Hg3Te2Br2 (I213): theory against experiment

Band gap. Calculations give 1.74 eV with GGA-PBE, 2.16 eV with r²SCAN, 3.20 eV with GW (G0W0@HSE06), 1.93 eV with r²SCAN+rVV10, 2.06 eV with r²SCAN+D4, 2.54 eV with HSE06+D3, 2.72 eV with DD-r²SCANH with spin-orbit coupling, 2.94 eV with DD-RSH-CAM with spin-orbit coupling, 2.02 eV with r²SCAN+D3 and 2.55 eV with HSE06. Measurements give 2.5 eV.

Lattice constant a. Calculations give 9.589 Å with GGA-PBEsol. Measurements give 9.53 Å, 9.589 Å (cubic), 9.54 Å (cubic) and 9.62 Å (cubic).

Density. Calculations give 6.92 g/cm³ with GGA-PBE, 7.33 g/cm³ with r²SCAN, 7.53 g/cm³ with r²SCAN+D4, 7.89 g/cm³ with HSE06+D3, 7.7 g/cm³ with r²SCAN+rVV10 and 7.61 g/cm³ with r²SCAN+D3. Measurements give 7.59 g/cm³ (cubic, calculated from X-ray cell).